First-principles data

- Li3BrI2 in Imm2, (100) face, thickness t = 10.9 Å: optB86b-vdW computed VBM–CBM gap 4.4 eV
- NbReS4 in P-1, 2D sheet, 1-layer: HSE06+D3(BJ) (remark: doubtful) computed VBM–CBM gap 0.6 eV; vs lab value: NbReS4 (alloy, P-6m2): optical gap = 1.03 eV (1 layer, FTIR absorption onset)
- HfNbCSn in P-3m1, (11-20) face, thickness t = 4.9 Å: r²SCAN computed VBM–CBM gap 0.0 eV
- IrRh3 in Pmmm, (110) face, thickness t = 6.6 Å: SOGGA computed VBM–CBM gap 0.0 eV